DFT results

[HSE] ordered Sc0.5Ga0.25Al0.25N [P3m1]: average volume per atom = 13 Å³/atom
[r²SCAN] zinc blende AlP [F-43m], (110) biaxial strain, ε = -1%: average volume per atom = 20 Å³/atom
[r²SCAN] Al1 B4 N5 [R3m], (0001) biaxial strain, ε = +1%: relative change in the (0001) interplanar spacing = -0.200 %
[HSE] NiAlAs (nickel aluminum arsenide) [F-43m]: calculated electronic band gap = 0.0 eV
[LDA] ordered ZnS0.25Se0.25Te0.5 [P-42m] (remark: doubtful: it includes the strain energy of another functional's geometry): formation energy per atom = -0.5 eV atom⁻¹
[PET-OMat-S (machine-learned potential)] ordered HgS0.6Se0.2Te0.2 [R3m] (remark: without LO-TO splitting): highest phonon wavenumber at q = 0 (without LO–TO splitting) = 253 cm-1
[r²SCAN] MoP2 [Cmc21], -1% uniaxial strain along [100]: unit cell dimension a = 3.131 Å, unit-cell parameter b = 11.22 Å, lattice parameter c = 5.013 Å, density ρ = 5.957 g/cc, mean distance to the closest neighbouring atom = 2.266 Å, min. Mo–1NN distance = 2.476 Å; vs lab value: MoP2 (Cmc21): a = 3.145, b = 11.184, c = 4.984 Å (X-ray powder diffraction, on the paper's own axes)
[r2SCAN+rVV10] CaScAu2Pb2 intermetallic [P-3m1]: formation energy per atom = -0.6 eV atom⁻¹
[GGA-PBEsol] Cs3 Po2 Ta1 Te2 [Fmm2]: average volume per atom = 48 Å³/atom
[HSE03] ordered Sr0.5Ca0.5N2 [C2]: average volume per atom = 14 Å³/atom
[r2SCAN+D3(BJ)] Ca1 Mg1 Mo1 O6 Sr1 [F-43m]: average volume per atom = 12 Å³/atom
[vdW-DF3-opt1] Al1 Cd1 O1 Sb1 [Cm]: electronic DOS in a window of about ±0.4 eV centered on the Fermi energy = 0.170 states/eV per atom